GGA-PBE gives Cs2Sb in Pnma (remark: it relaxed far from the starting structure) an energy of formation of -0.41 eV/atom.
r2SCAN+D4 gives K2SO4 in Pnma (remark: without LO-TO splitting) a top optical phonon of 1168 cm-1. When it is measured, the highest zone-centre phonon is 1146 cm⁻¹ (powder, Raman).
B3LYP predicts that tetragonal LaOBr (lanthanum oxide bromide) in #129 (remark: it relaxed far from the starting structure) has an energy of formation of -3.29 eV/atom.
GGA-PBE gives orthorhombic Cs2CrO4 (dicesium chromate) in #62 a lattice constant a of 8.581 Å, a lattice constant b of 6.419 Å and a lattice constant c of 11.468 Å. Experimentally, it has a = 8.363, b = 6.226, c = 11.135 Å (diffraction, on the paper's own axes).
PBE+D3 gives rhombohedral Sc3CrO6 in #148 (remark: without LO-TO splitting) a top optical phonon of 677 cm-1.
HSE06+D3 gives ZrSnS3 in Pnma (remark: the highest of several in any direction) a LO phonon at Γ of 359 cm⁻¹.
optB86b-vdW gives monoclinic nickel diphosphide in #15 an energy of formation of -0.39 eV/atom. In experiments on it, the formation enthalpy is -40 kcal/mol (298 K).
rev-vdW-DF2 predicts that olivine Tm2ZnS4 (remark: 4f levels left out) has a theoretical band gap of 2.27 eV. In the lab, it shows a band gap of 3.6 eV (olivine type).
revPBE predicts that tetragonal perovskite lead(II) titanate (remark: it relaxed far from the starting structure) has a lattice constant a of 3.858 Å and a lattice constant c of 4.955 Å. As measured, it has a = 3.896, c = 4.136 Å (tetragonal perovskite type).
rev-vdW-DF2 predicts that tetragonal HoPO4 (holmium(III) phosphate) in #141 has a bulk modulus of 152 GPa. As measured, it has a bulk modulus of 152 GPa (zircon, single crystal, 300 K, high-pressure single-crystal XRD).
DFT-LDA gives hexagonal WB4 (tungsten tetraboride) in #194 a volume of 8.0 Å³/atom.
revPBE+D3 predicts that LiBO2 in P21/c has a volume of 9.0 Å³/atom. Experiment gives it a volume of 9.26 Å³/atom (diffraction).
HSE predicts that Be4Si2O7(OH)2 in Cmc21 has a bulk modulus of 79 GPa. In experiments on it, the bulk modulus is 70 GPa (bertrandite, single crystal, isothermal, static compression).
HSE06+D3 gives α-dysprosium sesquisulfide a lattice constant a of 7.154 Å, a lattice constant b of 3.824 Å and a lattice constant c of 14.902 Å. When it is measured, a = 10.609, b = 3.864, c = 10.429 Å (diffraction, on the paper's own axes).
optB88-vdW predicts that spinel zinc thiochromite has a volume of 17.9 Å³/atom. In the lab, ZnCr2S4 (Fd-3m) shows a volume of 17.78 Å³/atom (diffraction).
revPBE predicts that Tl4Ta2S11 in P-1 (remark: it relaxed far from the starting structure) has a lattice constant a of 8.911 Å, a lattice constant b of 9.855 Å, a lattice constant c of 13.828 Å, a cell angle α of 73.78 degrees, a cell angle β of 87.97 degrees and a cell angle γ of 83.63 degrees.
vdW-DF2 gives LHO pyrochlore an energy of formation of -3.93 eV/atom.
MS2 predicts that corundum-type dititanium trioxide has an energy of formation of -3.02 eV/atom. As measured, it has a formation enthalpy of -1521 kJ/mol (298 K, Kubaschewski thermochemical tables).
r²SCAN predicts that geikielite (MgTiO3) in R-3 has an isotropic shear modulus of 96.6 GPa, an isotropic Young's modulus of 246 GPa, an isotropic Poisson's ratio of 0.273, an elastic constant C11 of 349 GPa, an elastic constant C12 of 147 GPa and an elastic constant C13 of 92.4 GPa.
GGA-PBE gives schreibersite (triiron phosphide) an energy of formation of -0.36 eV/atom. Experimentally, it has a formation enthalpy of -163 kJ/mol, or -0.422 eV/atom (tetragonal).
HSE predicts that rock-salt samarium(II) sulfide (4f electrons in the valence) has an energy of formation of -2.36 eV/atom. Experimentally, SmS (Fm-3m) has a formation enthalpy of -430.9 kJ/mol (298 K).
r2SCANh gives triclinic Hg7InS6Cl5 in #2 a lattice constant a of 7.484 Å, a lattice constant b of 10.659 Å, a lattice constant c of 13.905 Å, a cell angle α of 109.58 degrees, a cell angle β of 105.74 degrees and a cell angle γ of 93.12 degrees.
vdW-DF3-opt2 gives B2 HfRh a spin moment of Rh of 0.00 μB.
optB88-vdW predicts that cubic BaZrO3 in Pm-3m (remark: the highest polar mode's) has a TO phonon at Γ of 496 cm⁻¹.
r²SCAN gives TbFeO3 in Pnma a lattice constant a of 5.610 Å, a lattice constant b of 7.609 Å and a lattice constant c of 5.281 Å. In the lab, it shows a = 5.598, b = 7.642, c = 5.329 Å (powder XRD, on the paper's own axes).
r2SCAN+rVV10 predicts that tetragonal BaLa2ZnO5 in #140 has a lattice constant a of 6.875 Å and a lattice constant c of 11.543 Å. As measured, it has a = 6.91, c = 11.598 Å (diffraction).
B3LYP gives phenakite-type dilithium tetrafluoroberyllate a volume of 10.9 Å³/atom. Experiment gives it a volume of 10.82 Å³/atom (diffraction).
vdW-DF2 predicts that 413 MAX phase AlTi4N3 has a lattice constant a of 3.047 Å and a lattice constant c of 23.745 Å. As measured, it has a = 2.99, c = 23.38 Å (hexagonal, 298 K).
G₀W₀@r2SCAN predicts that Cs2HgSn3Se8 in P212121 (on the r2SCAN+rVV10 structure) has a theoretical band gap of 2.26 eV. Experimentally, Cs2HgSn3Se8 (P212121) has a band gap of 1.96 eV (orthorhombic).
PBE+U gives spinel zinc manganese oxide a spin moment of Mn of 3.38 μB.
HSE predicts that half-Heusler HfPdSn in F-43m has a lattice constant a of 6.305 Å. When it is measured, a = 6.299 Å (diffraction).
SCAN predicts that kagome CsTi3Bi5 has an isotropic shear modulus of 15.8 GPa, an isotropic Young's modulus of 39.4 GPa, an isotropic Poisson's ratio of 0.249, an elastic constant C11 of 87.3 GPa, an elastic constant C12 of 35.1 GPa and an elastic constant C13 of 12.2 GPa.